DFT results

- orthorhombic perovskite BaTiO$_3$, (100) in-plane biaxial strain of +2.4%, no out-of-plane cell relaxation: GGA-PBE mean nearest-neighbour distance 2.058 Å, minimum distance from Ti to its nearest neighbors 1.829 Å, longest Ti–X distance (X = first-shell neighbor) 2.013 Å
- BaSrIn$_2$O$_5$ (#9): SevenNet-0 (machine-learned potential) lowest ω$_{opt}$(Γ) (< 0 if imaginary) 73.28 cm-1
- CuAgBr2 (R3m): SevenNet-l3i5 (machine-learned potential) (remark: without LO-TO splitting) highest-frequency Γ mode without LO–TO splitting 164 cm-1
- K$_2$TaPO$_6$ (#225): PET-OMAD-S (machine-learned potential) bulk elastic modulus 213 GPa
- Sr$_2$ZrTiO$_6$ (#87), biaxial ε$_∥$ = -1.5%, (110) plane: GGA-PBE calculated minimum direct band gap 2.770 eV
- beta-FeSe (P4/nmm): rVV10 (remark: doubtful: the cells may be in different spin or electronic states, so their differences needn't come from the stated change) C$_{44}$ 10.80 GPa
- NbW$_3$S$_3$Se$_5$ (#6), biaxial ε$_∥$ = +1.2%, (001) plane: r2SCAN+rVV10 density of electronic states g(E) within roughly 0.4 eV on either side of the Fermi level 0.225 states/eV per atom
- cubic perovskite SrSnO$_3$, pressure: 10 GPa: r²SCAN (remark: doubtful) hole conductivity effective mass (directional harmonic mean) 0.991 mₑ
- LiAlTi$_2$O$_6$ (#25): DFT-LDA (remark: doubtful) electron band mass 2.02 mₑ
- In4Ga2As3Sb3 (C2), -1.2% uniaxial strain along [001]: r²SCAN strain energy E$_s$ 0.748 meV per atom, uniaxial normal stress (compression negative) -0.622 GPa
- wurtzite GaAs: r²SCAN V/N 22.7 Å³ per atom [experiment: GaAs (F-43m): volume = 22.59 Å³/atom (diffraction)]
- InGaPSb (#31): GGA-PBEsol (remark: doubtful) density of electronic states g(E) within roughly 0.2 eV on either side of the Fermi level 0.042 states/eV per atom
- Cu$_2$TlSe$_2$ (#139), biaxial ε$_∥$ = -1.2%, (100) plane: r2SCAN+rVV10 calculated energy band gap 0.00 eV
- LaAlSi (I41md): optB88-vdW calculated energy band gap 0.00 eV
- NbGeO$_4$ (#13): GGA-PBE calculated energy band gap 0.00 eV
- WTiSi$_2$ (#26), uniaxial strain ε = +0.75% along [010]: PET-OMat-S (machine-learned potential) strain energy E$_s$ 0.797 meV per atom, uniaxial normal stress (compression negative) 2.431 GPa
- InGaAlSb3 (Imm2): GGA-PBEsol calculated minimum direct band gap 0.183 eV
- CdZnO2 (P3m1): PET-OMat-S+D3(BJ) (machine-learned potential) V/N 14.3 Å³ per atom
- In$_3$GaSe$_4$ (#156), biaxial ε$_∥$ = +1%, (0001) plane: r2SCAN+D4 hole conductivity effective mass (directional harmonic mean) 0.173 mₑ
- Ta$_2$O$_5$ (#65): r²SCAN (remark: doubtful: it includes the strain energy of another functional's geometry) formation energy per atom -3.10 eV atom⁻¹ [experiment: Ta2O5 (phase not stated): formation enthalpy = -488.8 kcal/mol, or -3.028 eV/atom (298 K, combustion calorimetry)]
- MgMnZnN3 (Cc), +2.4% biaxial strain in the (100) plane, other dimensions held: GGA-PBE density of electronic states g(E) within roughly 0.4 eV on either side of the Fermi level 0.223 states/eV per atom, spin polarisation in the vicinity of the Fermi level 31.29 %, maximum spin magnetic moment on a single atom 1.546 Bohr magnetons, strain energy E$_s$ 12.14 meV per atom, average in-plane normal stress (+ tensile, − compressive) 7.106 GPa
- AgNCO (#160), in the NaNCO lattice: GGA-PBEsol mean nearest-neighbour distance 1.483 Å, average distance from the Ag site to its 6 nearest neighbors 2.473 Å
- FeCd15Al4 (R3): GGA-PBE maximum spin magnetic moment on a single atom 1.820 Bohr magnetons
- CaAl$_2$Ge$_2$ (#164), uniaxial strain ε = -0.8% along [0001]: GGA-PBE unit-cell parameter a 4.211 Å, c 7.102 Å, ρ 3.644 g/cm³, mean nearest-neighbour distance 2.656 Å, minimum distance from Ca to its nearest neighbors 3.047 Å, longest Ca–X distance (X = first-shell neighbor) 3.047 Å [experiment: unstrained CaAl2Ge2 (P-3m1): a = 4.176, c = 7.177 Å (293 K, diffraction)]
- PbSiGeC (#160): PW91 formation energy per atom 0.57 eV atom⁻¹
- Ca$_2$BiNbO$_6$ (#87): MACE-MPA-0 (machine-learned potential) V/N 14.6 Å³ per atom
- FePt$_2$Ni$_9$ (#65): GGA-PBE V/N 11.9 Å³ per atom
- SrRu$_2$TiO$_6$ (#123): CHGNet 0.3.0 (machine-learned potential) V/N 11.8 Å³ per atom
- TaWSe4 (Pmmn), +2% uniaxial strain along [001]: GGA-PBEsol calculated energy band gap 0.00 eV
- Sr$_2$YNbO$_6$ (#123): GGA-PBEsol ρ 5.205 g/cm³, mean nearest-neighbour distance 2.178 Å, unit-cell parameter a 4.174 Å, c 8.295 Å, average distance from the Y site to its 6 nearest neighbors 2.139 Å
- W (Im-3m): RPBE density of electronic states g(E) within roughly 0.2 eV on either side of the Fermi level 0.453 states/eV per atom, mean Fermi velocity ⟨v$_F$⟩ 8.232 10⁵ m/s
- InGa$_4$P$_4$Sb (#160), uniaxial strain ε = -1% along [0001]: DFT-LDA strain energy E$_s$ 0.938 meV per atom, uniaxial normal stress (compression negative) -1.354 GPa